Calculated properties

compound	symmetry	system	theory	remark	result	expt.
BaSnTeO6	P312	-	HSE06 hybrid DFT	-	lattice thermal conductivity in its best direction at 300 K by the Boltzmann equation in HSE06 8.31 W/(m K)	-
thortveitite-type Sc2Si2O7	-	temperature: 300	HSE06 hybrid DFT	-	lattice thermal conductivity in its best direction at 300 K by the Boltzmann equation in HSE06 11.13 W/(m K); mean lattice thermal conductivity with one isotope of each element at 300 K by the Boltzmann equation in HSE06 10.12 W/(m K); share of the heat-carrying phonons' scattering that is by four-phonon collisions at 300 K by the Boltzmann equation in HSE06 14.4 %; free path beyond which half of the heat is carried at 300 K by the Boltzmann equation in HSE06 45.6 nm; lattice thermal conductivity along a at 300 K by the Boltzmann equation in HSE06 10.16 W/(m K); lattice thermal conductivity along b at 300 K by the Boltzmann equation in HSE06 9.06 W/(m K)	thermal conductivity = 9.3 W/(m K) (polycrystal, 295 K, steady-state thermoreflectance)
GaAsO4	I41md	temperature: 300	HSE06 hybrid DFT	-	lattice thermal conductivity in its best direction at 300 K by the Boltzmann equation in HSE06 19.03 W/(m K); mean lattice thermal conductivity with one isotope of each element at 300 K by the Boltzmann equation in HSE06 13.70 W/(m K); share of the heat-carrying phonons' scattering that is by four-phonon collisions at 300 K by the Boltzmann equation in HSE06 6.7 %; free path beyond which half of the heat is carried at 300 K by the Boltzmann equation in HSE06 28.6 nm; lattice thermal conductivity along a at 300 K by the Boltzmann equation in HSE06 10.93 W/(m K); lattice thermal conductivity along b at 300 K by the Boltzmann equation in HSE06 10.93 W/(m K)	-
wurtzite AlSb	-	temperature: 300	HSE06 hybrid DFT	-	lattice thermal conductivity in its best direction at 300 K by the Boltzmann equation in HSE06 49.49 W/(m K); mean lattice thermal conductivity with one isotope of each element at 300 K by the Boltzmann equation in HSE06 51.22 W/(m K); share of the heat-carrying phonons' scattering that is by four-phonon collisions at 300 K by the Boltzmann equation in HSE06 22.9 %; free path beyond which half of the heat is carried at 300 K by the Boltzmann equation in HSE06 289.2 nm; lattice thermal conductivity along a at 300 K by the Boltzmann equation in HSE06 49.49 W/(m K); lattice thermal conductivity along b at 300 K by the Boltzmann equation in HSE06 49.49 W/(m K)	AlSb (F-43m): thermal conductivity = 0.6 W/(cm K), or 60 W/(m K) (298 K, lattice part)
CaV2O6	C2/m, #12	temperature: 300	HSE06 hybrid DFT	-	lattice thermal conductivity in its best direction at 300 K by the Boltzmann equation in HSE06 5.39 W/(m K); mean lattice thermal conductivity with one isotope of each element at 300 K by the Boltzmann equation in HSE06 3.35 W/(m K); share of the heat-carrying phonons' scattering that is by four-phonon collisions at 300 K by the Boltzmann equation in HSE06 30.7 %; free path beyond which half of the heat is carried at 300 K by the Boltzmann equation in HSE06 3.8 nm; lattice thermal conductivity along a at 300 K by the Boltzmann equation in HSE06 1.93 W/(m K); lattice thermal conductivity along b at 300 K by the Boltzmann equation in HSE06 5.39 W/(m K)	-
Sc3GaZr3O12	R3, #146	temperature: 300	HSE06 hybrid DFT	-	lattice thermal conductivity in its best direction at 300 K by the Boltzmann equation in HSE06 4.16 W/(m K); mean lattice thermal conductivity with one isotope of each element at 300 K by the Boltzmann equation in HSE06 3.59 W/(m K); share of the heat-carrying phonons' scattering that is by four-phonon collisions at 300 K by the Boltzmann equation in HSE06 17.0 %; free path beyond which half of the heat is carried at 300 K by the Boltzmann equation in HSE06 28.4 nm; lattice thermal conductivity along a at 300 K by the Boltzmann equation in HSE06 3.29 W/(m K); lattice thermal conductivity along b at 300 K by the Boltzmann equation in HSE06 3.29 W/(m K)	-
MgZnS2	I-42d, #122	temperature: 300	HSE06 hybrid DFT	-	lattice thermal conductivity in its best direction at 300 K by the Boltzmann equation in HSE06 15.53 W/(m K); mean lattice thermal conductivity with one isotope of each element at 300 K by the Boltzmann equation in HSE06 15.24 W/(m K); share of the heat-carrying phonons' scattering that is by four-phonon collisions at 300 K by the Boltzmann equation in HSE06 8.3 %; free path beyond which half of the heat is carried at 300 K by the Boltzmann equation in HSE06 187.9 nm; lattice thermal conductivity along a at 300 K by the Boltzmann equation in HSE06 14.33 W/(m K); lattice thermal conductivity along b at 300 K by the Boltzmann equation in HSE06 14.33 W/(m K)	-
phenakite (Be2SiO4)	-	temperature: 300	HSE06 hybrid DFT	-	lattice thermal conductivity in its best direction at 300 K by the Boltzmann equation in HSE06 81.44 W/(m K); mean lattice thermal conductivity with one isotope of each element at 300 K by the Boltzmann equation in HSE06 61.76 W/(m K); share of the heat-carrying phonons' scattering that is by four-phonon collisions at 300 K by the Boltzmann equation in HSE06 2.6 %; free path beyond which half of the heat is carried at 300 K by the Boltzmann equation in HSE06 166.8 nm; lattice thermal conductivity along a at 300 K by the Boltzmann equation in HSE06 51.14 W/(m K); lattice thermal conductivity along b at 300 K by the Boltzmann equation in HSE06 51.14 W/(m K)	-
AgAl3As2Se2	P-4m2, #115	-	HSE06 hybrid DFT	-	lattice thermal conductivity in its best direction at 300 K by the Boltzmann equation in HSE06 4.17 W/(m K)	-
MgTi(BO3)2	R-3, #148	temperature: 300, grain: 20	HSE06 hybrid DFT	-	lattice thermal conductivity in its best direction at 300 K by the Boltzmann equation in HSE06 13.10 W/(m K); mean lattice thermal conductivity with one isotope of each element at 300 K by the Boltzmann equation in HSE06 11.87 W/(m K); share of the heat-carrying phonons' scattering that is by four-phonon collisions at 300 K by the Boltzmann equation in HSE06 5.6 %; free path beyond which half of the heat is carried at 300 K by the Boltzmann equation in HSE06 21.0 nm; lattice thermal conductivity along a at 300 K by the Boltzmann equation in HSE06 13.10 W/(m K); lattice thermal conductivity along b at 300 K by the Boltzmann equation in HSE06 13.10 W/(m K)	-
Ca2Te7O16	C2, #5	temperature: 300	HSE06 hybrid DFT	-	lattice thermal conductivity in its best direction at 300 K by the Boltzmann equation in HSE06 0.84 W/(m K); mean lattice thermal conductivity with one isotope of each element at 300 K by the Boltzmann equation in HSE06 0.68 W/(m K); share of the heat-carrying phonons' scattering that is by four-phonon collisions at 300 K by the Boltzmann equation in HSE06 23.2 %; free path beyond which half of the heat is carried at 300 K by the Boltzmann equation in HSE06 8.2 nm; lattice thermal conductivity along a at 300 K by the Boltzmann equation in HSE06 0.67 W/(m K); lattice thermal conductivity along b at 300 K by the Boltzmann equation in HSE06 0.54 W/(m K)	-
MgGa2N2	R-3m, #166	temperature: 300	HSE06 hybrid DFT	-	lattice thermal conductivity in its best direction at 300 K by the Boltzmann equation in HSE06 23.01 W/(m K); mean lattice thermal conductivity with one isotope of each element at 300 K by the Boltzmann equation in HSE06 23.82 W/(m K); share of the heat-carrying phonons' scattering that is by four-phonon collisions at 300 K by the Boltzmann equation in HSE06 3.7 %; free path beyond which half of the heat is carried at 300 K by the Boltzmann equation in HSE06 47.6 nm; lattice thermal conductivity along a at 300 K by the Boltzmann equation in HSE06 23.01 W/(m K); lattice thermal conductivity along b at 300 K by the Boltzmann equation in HSE06 23.01 W/(m K)	-
Ba2ZnAs2	Ibam, #72	temperature: 300	HSE06 hybrid DFT	-	lattice thermal conductivity in its best direction at 300 K by the Boltzmann equation in HSE06 1.56 W/(m K); mean lattice thermal conductivity with one isotope of each element at 300 K by the Boltzmann equation in HSE06 1.27 W/(m K); share of the heat-carrying phonons' scattering that is by four-phonon collisions at 300 K by the Boltzmann equation in HSE06 6.4 %; free path beyond which half of the heat is carried at 300 K by the Boltzmann equation in HSE06 19.0 nm; lattice thermal conductivity along a at 300 K by the Boltzmann equation in HSE06 1.01 W/(m K); lattice thermal conductivity along b at 300 K by the Boltzmann equation in HSE06 1.23 W/(m K)	-
Lu3YO6	R3, #146	temperature: 300	HSE06 hybrid DFT	-	lattice thermal conductivity in its best direction at 300 K by the Boltzmann equation in HSE06 11.24 W/(m K); mean lattice thermal conductivity with one isotope of each element at 300 K by the Boltzmann equation in HSE06 11.02 W/(m K); share of the heat-carrying phonons' scattering that is by four-phonon collisions at 300 K by the Boltzmann equation in HSE06 3.0 %; free path beyond which half of the heat is carried at 300 K by the Boltzmann equation in HSE06 127.3 nm; lattice thermal conductivity along a at 300 K by the Boltzmann equation in HSE06 11.24 W/(m K); lattice thermal conductivity along b at 300 K by the Boltzmann equation in HSE06 11.24 W/(m K)	-
InGa5N6	P-4m2, #115	temperature: 300	HSE06 hybrid DFT	-	lattice thermal conductivity in its best direction at 300 K by the Boltzmann equation in HSE06 114.67 W/(m K); mean lattice thermal conductivity with one isotope of each element at 300 K by the Boltzmann equation in HSE06 114.12 W/(m K); share of the heat-carrying phonons' scattering that is by four-phonon collisions at 300 K by the Boltzmann equation in HSE06 4.5 %; free path beyond which half of the heat is carried at 300 K by the Boltzmann equation in HSE06 150.9 nm; lattice thermal conductivity along a at 300 K by the Boltzmann equation in HSE06 114.67 W/(m K); lattice thermal conductivity along b at 300 K by the Boltzmann equation in HSE06 114.67 W/(m K)	-
LaCu2O4	C2/m	temperature: 300	HSE06 hybrid DFT	without scattering by spins, k-mesh untested	lattice thermal conductivity in its best direction at 300 K by the Boltzmann equation in HSE06 15.15 W/(m K); mean lattice thermal conductivity with one isotope of each element at 300 K by the Boltzmann equation in HSE06 8.48 W/(m K); lattice thermal conductivity along a at 300 K by the Boltzmann equation in HSE06 15.15 W/(m K); lattice thermal conductivity along b at 300 K by the Boltzmann equation in HSE06 5.09 W/(m K); lattice thermal conductivity along c at 300 K by the Boltzmann equation in HSE06 5.07 W/(m K)	-
ZnCoAlO4	Imma, #74	temperature: 300	HSE06 hybrid DFT	-	lattice thermal conductivity in its best direction at 300 K by the Boltzmann equation in HSE06 45.67 W/(m K); mean lattice thermal conductivity with one isotope of each element at 300 K by the Boltzmann equation in HSE06 44.32 W/(m K); share of the heat-carrying phonons' scattering that is by four-phonon collisions at 300 K by the Boltzmann equation in HSE06 2.7 %; free path beyond which half of the heat is carried at 300 K by the Boltzmann equation in HSE06 164.3 nm; lattice thermal conductivity along a at 300 K by the Boltzmann equation in HSE06 41.15 W/(m K); lattice thermal conductivity along b at 300 K by the Boltzmann equation in HSE06 45.67 W/(m K)	-
Sm2GeO5	Pnma, #62	-	HSE06 hybrid DFT	-	lattice thermal conductivity in its best direction at 300 K by the Boltzmann equation in HSE06 7.24 W/(m K)	-
Cu2ZnSnSeS3	P1, #1	-	HSE06 hybrid DFT	-	lattice thermal conductivity in its best direction at 300 K by the Boltzmann equation in HSE06 7.65 W/(m K)	-
Al4Ge3O12	C2/m, #12	temperature: 300	HSE06 hybrid DFT	-	lattice thermal conductivity in its best direction at 300 K by the Boltzmann equation in HSE06 36.41 W/(m K); mean lattice thermal conductivity with one isotope of each element at 300 K by the Boltzmann equation in HSE06 23.44 W/(m K); share of the heat-carrying phonons' scattering that is by four-phonon collisions at 300 K by the Boltzmann equation in HSE06 2.3 %; free path beyond which half of the heat is carried at 300 K by the Boltzmann equation in HSE06 59.5 nm; lattice thermal conductivity along a at 300 K by the Boltzmann equation in HSE06 16.84 W/(m K); lattice thermal conductivity along b at 300 K by the Boltzmann equation in HSE06 36.41 W/(m K)	-
CuAu-ordered GaAlN2	P-4m2, #115	temperature: 300, grain: 20	HSE06 hybrid DFT	-	lattice thermal conductivity in its best direction at 300 K by the Boltzmann equation in HSE06 161.80 W/(m K); mean lattice thermal conductivity with one isotope of each element at 300 K by the Boltzmann equation in HSE06 158.63 W/(m K); share of the heat-carrying phonons' scattering that is by four-phonon collisions at 300 K by the Boltzmann equation in HSE06 2.1 %; free path beyond which half of the heat is carried at 300 K by the Boltzmann equation in HSE06 341.1 nm; lattice thermal conductivity along a at 300 K by the Boltzmann equation in HSE06 161.80 W/(m K); lattice thermal conductivity along b at 300 K by the Boltzmann equation in HSE06 161.80 W/(m K)	-
Mg13Se7S6	R-3, #148	temperature: 300	HSE06 hybrid DFT	-	lattice thermal conductivity in its best direction at 300 K by the Boltzmann equation in HSE06 2.90 W/(m K); mean lattice thermal conductivity with one isotope of each element at 300 K by the Boltzmann equation in HSE06 2.82 W/(m K); share of the heat-carrying phonons' scattering that is by four-phonon collisions at 300 K by the Boltzmann equation in HSE06 6.8 %; free path beyond which half of the heat is carried at 300 K by the Boltzmann equation in HSE06 26.5 nm; lattice thermal conductivity along a at 300 K by the Boltzmann equation in HSE06 2.74 W/(m K); lattice thermal conductivity along b at 300 K by the Boltzmann equation in HSE06 2.74 W/(m K)	-
CsSc2SbO6	R-3	temperature: 300	HSE06 hybrid DFT	-	lattice thermal conductivity in its best direction at 300 K by the Boltzmann equation in HSE06 6.39 W/(m K); mean lattice thermal conductivity with one isotope of each element at 300 K by the Boltzmann equation in HSE06 4.65 W/(m K); share of the heat-carrying phonons' scattering that is by four-phonon collisions at 300 K by the Boltzmann equation in HSE06 13.0 %; free path beyond which half of the heat is carried at 300 K by the Boltzmann equation in HSE06 18.0 nm; lattice thermal conductivity along a at 300 K by the Boltzmann equation in HSE06 6.39 W/(m K); lattice thermal conductivity along b at 300 K by the Boltzmann equation in HSE06 6.39 W/(m K)	-
Ni(NO3)2	Pa-3, #205	temperature: 300	HSE06 hybrid DFT	without scattering by spins	lattice thermal conductivity in its best direction at 300 K by the Boltzmann equation in HSE06 1.99 W/(m K); mean lattice thermal conductivity with one isotope of each element at 300 K by the Boltzmann equation in HSE06 2.00 W/(m K); lattice thermal conductivity along a at 300 K by the Boltzmann equation in HSE06 1.99 W/(m K); lattice thermal conductivity along b at 300 K by the Boltzmann equation in HSE06 1.99 W/(m K); lattice thermal conductivity along c at 300 K by the Boltzmann equation in HSE06 1.99 W/(m K)	-
MgTiSb2O8	Cmmm, #65	temperature: 300, grain: 20	HSE06 hybrid DFT	-	lattice thermal conductivity in its best direction at 300 K by the Boltzmann equation in HSE06 28.16 W/(m K); mean lattice thermal conductivity with one isotope of each element at 300 K by the Boltzmann equation in HSE06 22.93 W/(m K); share of the heat-carrying phonons' scattering that is by four-phonon collisions at 300 K by the Boltzmann equation in HSE06 3.8 %; free path beyond which half of the heat is carried at 300 K by the Boltzmann equation in HSE06 73.1 nm; lattice thermal conductivity along a at 300 K by the Boltzmann equation in HSE06 15.67 W/(m K); lattice thermal conductivity along b at 300 K by the Boltzmann equation in HSE06 24.21 W/(m K)	-
ZrSiO4	I41/amd	temperature: 300	HSE06 hybrid DFT	-	lattice thermal conductivity in its best direction at 300 K by the Boltzmann equation in HSE06 23.65 W/(m K); mean lattice thermal conductivity with one isotope of each element at 300 K by the Boltzmann equation in HSE06 21.25 W/(m K); share of the heat-carrying phonons' scattering that is by four-phonon collisions at 300 K by the Boltzmann equation in HSE06 3.7 %; free path beyond which half of the heat is carried at 300 K by the Boltzmann equation in HSE06 50.5 nm; lattice thermal conductivity along a at 300 K by the Boltzmann equation in HSE06 19.45 W/(m K); lattice thermal conductivity along b at 300 K by the Boltzmann equation in HSE06 19.45 W/(m K)	thermal conductivity = 0.0401 W/(cm K) (zircon, single crystal, in the basal plane, 318.7 K, natural crystal with some impurity)
LaFe3IrSb12	R-3	temperature: 300	HSE06 hybrid DFT	-	lattice thermal conductivity in its best direction at 300 K by the Boltzmann equation in HSE06 1.88 W/(m K); mean lattice thermal conductivity with one isotope of each element at 300 K by the Boltzmann equation in HSE06 1.83 W/(m K); share of the heat-carrying phonons' scattering that is by four-phonon collisions at 300 K by the Boltzmann equation in HSE06 15.9 %; free path beyond which half of the heat is carried at 300 K by the Boltzmann equation in HSE06 8.8 nm; lattice thermal conductivity along a at 300 K by the Boltzmann equation in HSE06 1.78 W/(m K); lattice thermal conductivity along b at 300 K by the Boltzmann equation in HSE06 1.78 W/(m K)	-
CaBeF4	I4_1/a, #88	temperature: 300	HSE06 hybrid DFT	-	lattice thermal conductivity in its best direction at 300 K by the Boltzmann equation in HSE06 4.72 W/(m K); mean lattice thermal conductivity with one isotope of each element at 300 K by the Boltzmann equation in HSE06 4.15 W/(m K); share of the heat-carrying phonons' scattering that is by four-phonon collisions at 300 K by the Boltzmann equation in HSE06 8.9 %; free path beyond which half of the heat is carried at 300 K by the Boltzmann equation in HSE06 8.5 nm; lattice thermal conductivity along a at 300 K by the Boltzmann equation in HSE06 4.72 W/(m K); lattice thermal conductivity along b at 300 K by the Boltzmann equation in HSE06 4.72 W/(m K)	-
Al7Sn2GeSiSb7	P3m1, #156	temperature: 300	HSE06 hybrid DFT	-	lattice thermal conductivity in its best direction at 300 K by the Boltzmann equation in HSE06 44.06 W/(m K); mean lattice thermal conductivity with one isotope of each element at 300 K by the Boltzmann equation in HSE06 42.18 W/(m K); share of the heat-carrying phonons' scattering that is by four-phonon collisions at 300 K by the Boltzmann equation in HSE06 14.5 %; free path beyond which half of the heat is carried at 300 K by the Boltzmann equation in HSE06 585.9 nm; lattice thermal conductivity along a at 300 K by the Boltzmann equation in HSE06 44.06 W/(m K); lattice thermal conductivity along b at 300 K by the Boltzmann equation in HSE06 44.06 W/(m K)	-
LaPdBi	F-43m, #216	temperature: 300	HSE06 hybrid DFT	-	lattice thermal conductivity in its best direction at 300 K by the Boltzmann equation in HSE06 3.52 W/(m K); mean lattice thermal conductivity with one isotope of each element at 300 K by the Boltzmann equation in HSE06 3.57 W/(m K); share of the heat-carrying phonons' scattering that is by four-phonon collisions in HSE06 at 300 K 14 %; free path beyond which half of the heat is carried at 300 K by the Boltzmann equation in HSE06 20.4 nm; lattice thermal conductivity along a at 300 K by the Boltzmann equation in HSE06 3.52 W/(m K); lattice thermal conductivity along b at 300 K by the Boltzmann equation in HSE06 3.52 W/(m K)	-
Ca2SnO4	P-62m, #189	temperature: 300	HSE06 hybrid DFT	-	lattice thermal conductivity in its best direction at 300 K by the Boltzmann equation in HSE06 6.34 W/(m K); mean lattice thermal conductivity with one isotope of each element at 300 K by the Boltzmann equation in HSE06 3.72 W/(m K); share of the heat-carrying phonons' scattering that is by four-phonon collisions at 300 K by the Boltzmann equation in HSE06 17.1 %; free path beyond which half of the heat is carried at 300 K by the Boltzmann equation in HSE06 7.8 nm; lattice thermal conductivity along a at 300 K by the Boltzmann equation in HSE06 2.37 W/(m K); lattice thermal conductivity along b at 300 K by the Boltzmann equation in HSE06 2.37 W/(m K)	-
Li2WN2	P6_3/mmc, #194	temperature: 300	HSE06 hybrid DFT	-	lattice thermal conductivity in its best direction at 300 K by the Boltzmann equation in HSE06 100.04 W/(m K); mean lattice thermal conductivity with one isotope of each element at 300 K by the Boltzmann equation in HSE06 75.24 W/(m K); share of the heat-carrying phonons' scattering that is by four-phonon collisions at 300 K by the Boltzmann equation in HSE06 2.4 %; free path beyond which half of the heat is carried at 300 K by the Boltzmann equation in HSE06 123.2 nm; lattice thermal conductivity along a at 300 K by the Boltzmann equation in HSE06 100.04 W/(m K); lattice thermal conductivity along b at 300 K by the Boltzmann equation in HSE06 100.04 W/(m K)	-